At the r2SCAN meta-GGA level, monazite-type lead(II) chromate shows a clamped-ion permittivity ε_∞ computed with the r2SCAN functional of 4.86.
According to r2SCAN meta-GGA, lithium caesium sulphate (CsLiSO₄) (Pna2₁) has a clamped-ion permittivity ε_∞ computed with the r2SCAN functional of 2.32.
At the r2SCAN meta-GGA level, Rb₂Li₂SnO₄ (P1̄) shows a clamped-ion permittivity ε_∞ computed with the r2SCAN functional of 2.89.
According to r2SCAN meta-GGA, cesium cadmium trichloride (CsCdCl₃) (P4/mmm) has a clamped-ion permittivity ε_∞ computed with the r2SCAN functional of 3.16.
At the r2SCAN meta-GGA level, RbInH2 (Cmcm) shows a clamped-ion permittivity ε_∞ computed with the r2SCAN functional of 5.46.
At the r2SCAN meta-GGA level, NaGe₂Cl₅ (C2) shows a clamped-ion permittivity ε_∞ computed with the r2SCAN functional of 3.49.
According to r2SCAN meta-GGA, LaTaO4 (Cmc21) has a clamped-ion permittivity ε_∞ computed with the r2SCAN functional of 4.68. Experiment gives LaTaO4 (monoclinic P21/c) an electronic permittivity of 4.63 (ceramic, 300 K, infrared reflectivity fit).
According to r2SCAN meta-GGA, SrLaO₂I (Cmcm) has a clamped-ion permittivity ε_∞ computed with the r2SCAN functional of 3.96.
According to r2SCAN meta-GGA, CsPt2Se3 (R-3m) has a clamped-ion permittivity ε_∞ computed with the r2SCAN functional of 8.38.
According to r2SCAN meta-GGA, K₂Li₄Te₃ (P4/nmm) has a clamped-ion permittivity ε_∞ computed with the r2SCAN functional of 4.23.
According to r2SCAN meta-GGA, LiBiTe₂ (R3̄m) has a clamped-ion permittivity ε_∞ computed with the r2SCAN functional of 14.35.
According to r2SCAN meta-GGA, rhombohedral yttrium oxide chloride has a clamped-ion permittivity ε_∞ computed with the r2SCAN functional of 3.35.
At the r2SCAN meta-GGA level, rock-salt lead monotelluride shows a clamped-ion permittivity ε_∞ computed with the r2SCAN functional of 23.45. Measurements on it find an electronic permittivity of 33 (cubic).
At the r2SCAN meta-GGA level, NaLi₂ScBr₆ (C2) shows a clamped-ion permittivity ε_∞ computed with the r2SCAN functional of 3.26.
At the r2SCAN meta-GGA level, orthorhombic CsPbBr3 (Pnma) shows a clamped-ion permittivity ε_∞ computed with the r2SCAN functional of 4.09.
According to r2SCAN meta-GGA, BaBeSi₂Te₆ (P1) has a clamped-ion permittivity ε_∞ computed with the r2SCAN functional of 8.29.
At the r2SCAN meta-GGA level, Rb2SeCl6 (Fm-3m) shows a clamped-ion permittivity ε_∞ computed with the r2SCAN functional of 3.51.
According to r2SCAN meta-GGA, BaCu2Te2 (Pnma) has a clamped-ion permittivity ε_∞ computed with the r2SCAN functional of 10.33.
At the r2SCAN meta-GGA level, lead lutetium tantalate (Pb₂LuTaO₆) (I4) shows a clamped-ion permittivity ε_∞ computed with the r2SCAN functional of 5.70.
According to r2SCAN meta-GGA, Al₂Si₃O₈F₂ (Cm) has a clamped-ion permittivity ε_∞ computed with the r2SCAN functional of 2.21.
According to r2SCAN meta-GGA, thorium orthogermanate (ThGeO₄) (I4₁/amd) has a clamped-ion permittivity ε_∞ computed with the r2SCAN functional of 3.73.
According to r2SCAN meta-GGA, Al₄BAs₅ (I4̄) has a clamped-ion permittivity ε_∞ computed with the r2SCAN functional of 9.02.
At the r2SCAN meta-GGA level, TlSrPbTaO₆ (R3) shows a clamped-ion permittivity ε_∞ computed with the r2SCAN functional of 5.31.
According to r2SCAN meta-GGA, Al₃B₂P₅O₂₀ (P1) has a clamped-ion permittivity ε_∞ computed with the r2SCAN functional of 2.28.